Calculated properties

When ZrTiS$_{2}$Se$_{2}$ (space group Pm) (+2.4% (100) biaxial strain, out-of-plane dimension fixed) is calculated with DFT (PBEsol), the electronic density of states near the Fermi level (within about 0.2 eV) is 0.106 states/eV per atom.

When NbPt$_{2}$Se$_{4}$Te$_{2}$ (space group C2/m) is calculated with DFT (PBEsol), the electronic density of states near the Fermi level (within about 0.2 eV) is 0.749 states/eV per atom.

We ran DFT (PBE) on WGe (space group Pmma) and found that its electronic density of states near the Fermi level (within about 0.2 eV) is 0.929 states/eV per atom.

When Pt$_{5}$RuGe$_{2}$Si (space group Pm) is calculated with r2SCAN meta-GGA, the electronic density of states near the Fermi level (within about 0.2 eV) is 0.507 states/eV per atom.

We ran DFT (PBE) on Hf$_{3}$CN$_{2}$ (space group P$\bar{3}$m1) and found that its electronic density of states near the Fermi level (within about 0.2 eV) is 0.263 states/eV per atom, its unscreened plasma energy averaged over polarisation directions is 7.480 eV, its ħω_p,ab is 7.544 eV, its Drude ħω_p (c-axis component) is 7.352 eV, its direction-averaged ρλ is 8.592 10⁻¹⁶ Ω m² and its basal-plane ρλ is 8.446 10⁻¹⁶ Ω m².

We ran DFT (PBE) on TiNbSi$_{2}$ (space group Pmm2) and found that its electronic density of states near the Fermi level (within about 0.2 eV) is 0.582 states/eV per atom.

We ran BLYP on Ta (space group Im-3m) (+2.4% uniaxial strain along [110]) and found that its electronic density of states near the Fermi level (within about 0.2 eV) is 1.462 states/eV per atom, its mean Fermi velocity ⟨v$_{F}$⟩ is 5.582 10⁵ m/s, its strain energy is 4.979 meV per atom and its uniaxial stress (tension positive) is 3.327 GPa.

We ran optB88-vdW on Sr$_{2}$TiBiO$_{6}$ (space group P4/mmm) (cell parameters taken from Sr$_{2}$TiNbO$_{6}$) and found that its electronic density of states near the Fermi level (within about 0.2 eV) is 0.084 states/eV per atom.

When TaPdGe (space group P4/nmm) (cell parameters taken from VPdGe) is calculated with DFT (PBE), the electronic density of states near the Fermi level (within about 0.2 eV) is 0.579 states/eV per atom.

When Ru2Ni2SiGe3 (space group Pm) (on the lattice of Co2Ni2SiGe3) is calculated with r2SCAN meta-GGA, the electronic density of states near the Fermi level (within about 0.2 eV) is 0.216 states/eV per atom.

We ran DFT (PBEsol) on AgMgSb (space group P4/nmm) (cell parameters taken from KMgSb) (remark: doubtful) and found that its electronic density of states near the Fermi level (within about 0.2 eV) is 0.202 states/eV per atom.

We ran DFT-LDA on Ag$_{2}$Cu$_{3}$NiAl$_{2}$ (space group R3m) (3 GPa) and found that its electronic density of states near the Fermi level (within about 0.2 eV) is 0.325 states/eV per atom.

We ran rSCAN on Nb2W2Mo (space group C2/m) (-3% biaxial strain in the (001) plane) and found that its electronic density of states near the Fermi level (within about 0.2 eV) is 0.463 states/eV per atom.

When simple cubic bismuth is calculated with DFT (PBE), the electronic density of states near the Fermi level (within about 0.2 eV) is 0.592 states/eV per atom and the mean Fermi velocity ⟨v$_{F}$⟩ is 15.88 10⁵ m/s.

When TiCu (space group P$\bar{6}$m2) (7.5 GPa) is calculated with DFT (PBE), the electronic density of states near the Fermi level (within about 0.2 eV) is 0.970 states/eV per atom and the mean Fermi velocity ⟨v$_{F}$⟩ is 3.140 10⁵ m/s.

We ran PBE+D3(BJ) on VMoS$_{2}$Se$_{2}$ (space group P$\bar{6}$m2) (4.5 GPa) and found that its electronic density of states near the Fermi level (within about 0.2 eV) is 0.303 states/eV per atom, its electron spin polarization in an energy window around E$_{F}$ is -9.28 % and its largest on-site spin moment is 0.690 μ_B.

When Zr$_{2}$OsCu (space group P4/mmm) (-0.8% [110] uniaxial strain) is calculated with DFT (PBEsol) (remark: doubtful: the differences between the cells may be largely numerical noise or rounding), the electronic density of states near the Fermi level (within about 0.2 eV) is 0.799 states/eV per atom and the mean Fermi velocity ⟨v$_{F}$⟩ is 3.281 10⁵ m/s.

When ZrRuC (space group P$\bar{6}$2m) (biaxial ε$_{∥}$ = +2.4%, (11$\bar{2}$0) plane) is calculated with DFT (PBEsol), the electronic density of states near the Fermi level (within about 0.2 eV) is 0.480 states/eV per atom.

When ZnCo2Ge (space group Fm-3m) (on the lattice of FeCo2Ge) is calculated with DFT (PBE), the electronic density of states near the Fermi level (within about 0.2 eV) is 0.643 states/eV per atom, the mean Fermi velocity ⟨v$_{F}$⟩ is 2.821 10⁵ m/s, the electron spin polarization in an energy window around E$_{F}$ is 38.88 % and the largest on-site spin moment is 0.201 μ_B.

We ran LDA (VWN) on a sheet of SnGeTe4 and found that its electronic density of states near the Fermi level (within about 0.2 eV) is 0.689 states/eV per atom.

When LaCuPb (space group P6$_{3}$/mmc) is calculated with DFT (PBE) (remark: doubtful), the electronic density of states near the Fermi level (within about 0.2 eV) is 0.291 states/eV per atom.

We ran DFT (PBEsol) on TiNbNi$_{2}$Si$_{4}$ (space group P2/m) and found that its electronic density of states near the Fermi level (within about 0.2 eV) is 0.548 states/eV per atom.

Experiment gives YCo5 (P6/mmm) an ordered moment of 1.72 μB (for Co, polarized neutron diffraction). We ran WC on CaCu5-type YCo$_{5}$ and found that its electronic density of states near the Fermi level (within about 0.2 eV) is 1.547 states/eV per atom, its electron spin polarization in an energy window around E$_{F}$ is -75.71 % and its largest on-site spin moment is 1.434 μ_B.

We ran DFT (PBEsol) on LaMnMg2 (space group P4/mmm) and found that its electronic density of states near the Fermi level (within about 0.2 eV) is 1.025 states/eV per atom, its mean Fermi velocity ⟨v$_{F}$⟩ is 3.311 10⁵ m/s, its electron spin polarization in an energy window around E$_{F}$ is -12.96 % and its largest on-site spin moment is 3.523 μ_B.

When alpha-titanium (space group P6$_{3}$/mmc) is calculated with PBEsol+SOC, the electronic density of states near the Fermi level (within about 0.2 eV) is 1.071 states/eV per atom and the mean Fermi velocity ⟨v$_{F}$⟩ is 2.728 10⁵ m/s.

We ran DFT (PBE) on K$_{4}$Cd$_{2}$CS$_{2}$ (space group P4/mmm) (1 GPa) and found that its electronic density of states near the Fermi level (within about 0.2 eV) is 0.490 states/eV per atom.

We ran WC on RuCuAl$_{4}$ (space group P4/mmm) (biaxial ε$_{∥}$ = +2%, (001) plane) and found that its electronic density of states near the Fermi level (within about 0.2 eV) is 0.354 states/eV per atom.

We ran r2SCAN meta-GGA on Ba2Sn3 (space group Immm) and found that its electronic density of states near the Fermi level (within about 0.2 eV) is 0.496 states/eV per atom.

Measurements on CoSi2 (Fm-3m) at ambient pressure find a plasma energy of 5.8 eV (optical). We ran DFT (PBE) on fluorite-type cobalt disilicide (space group Fm$\bar{3}$m) (12 GPa) and found that its electronic density of states near the Fermi level (within about 0.2 eV) is 0.326 states/eV per atom, its mean Fermi velocity ⟨v$_{F}$⟩ is 7.748 10⁵ m/s, its unscreened plasma energy averaged over polarisation directions is 6.592 eV and its direction-averaged ρλ is 9.033 10⁻¹⁶ Ω m².

When V$_{3}$Mn$_{3}$Pb$_{2}$ (space group Pm) is calculated with r2SCAN meta-GGA (remark: doubtful), the electronic density of states near the Fermi level (within about 0.2 eV) is 0.641 states/eV per atom, the electron spin polarization in an energy window around E$_{F}$ is -5.21 % and the largest on-site spin moment is 3.098 μ_B.

We ran WC on TaNiAl$_{2}$ (space group I$\bar{4}$m2) and found that its electronic density of states near the Fermi level (within about 0.2 eV) is 0.751 states/eV per atom and its mean Fermi velocity ⟨v$_{F}$⟩ is 3.183 10⁵ m/s.

When NiAg$_{3}$ (space group I4/mmm) is calculated with r2SCAN meta-GGA (remark: doubtful), the electronic density of states near the Fermi level (within about 0.2 eV) is 0.444 states/eV per atom.